DFT results

r2SCAN predicts that β-MnS (F-43m) has an atomic volume of 21 Å³/atom. In the lab, MnS (F-43m) shows a volume of 21.95 Å³/atom (diffraction).

r²SCAN+rVV10 gives MgAgAu14 (No. 123) an Ep,mid/Ep,max of the three principal plasma energies of 1, a solar-weighted absorptance of a planar surface of 20 %, a daylight transmittance at a film thickness of 10 nm of 60 %, a localized surface plasmon resonance quality factor −ε1/ε2 at 633 nm of 4.60, a reflectivity R(λ = 633 nm) of 90 % and a polarization contrast in reflectance at 633 nm of 1 points.

Boltzmann equation in r²SCAN+rVV10 gives ZnAlAsTe (No. 160) (temperature: 300) an average κ_lat (r2SCAN+vdW, 300 K) of 22.8 W/mK, a r2SCAN BTE phonon thermal conductivity κph in the direction of poorest heat conduction at 300 K of 19.44 W/mK, a κL anisotropy (max/min) at 300 K from the r²SCAN phonon BTE of 1.26, an average phonon linewidth-to-frequency ratio at 300 K from the Boltzmann transport equation with r2SCAN of 0.68 % and a fractional contribution of intermode tunnelling to κph at T = 300 K from the phonon Boltzmann equation in r2SCAN of 0.28 %.

r²SCAN+rVV10 gives BiRh3S6 (No. 163) (temperature: 300) a lattice thermal conductivity along the most conductive direction at 300 K (BTE, r2SCAN) of 8.64 W/mK, an isotropic average of the lattice thermal conductivity tensor at 300 K without isotopic disorder (phonon Boltzmann equation, r2SCAN meta-GGA) of 6.70 W/mK, a four-phonon contribution to the total scattering rate of heat-carrying phonons at 300 K (BTE, r2SCAN) of 5.1 %, a phonon MFP at 50% of cumulative κL at 300 K from the Boltzmann transport equation with r2SCAN of 19.5 nm, an aa component of the lattice thermal conductivity tensor at 300 K (BTE with r2SCAN force constants) of 8.64 W/mK and a component of the lattice thermal conductivity tensor along b at 300 K (DFT-r2SCAN, BTE) of 8.64 W/mK.

r2SCAN predicts that MnPd3 (No. 194) has a ΔEf of -0.3 eV/atom.

HSE06 gives Sm2Pt2O7 (Fd-3m) (remark: 4f levels left out) a theoretical Eg (direct) of 3.34 eV.

r2SCAN gives Sn4O7 (No. 14) a ΔEf of -1.8 eV/atom.

r²SCAN+D4 gives Ge5S6 (C2/m) a mass per unit volume of 3.30 g/cm^3 and an E_compound − E_competing phases of 32 meV atom⁻¹.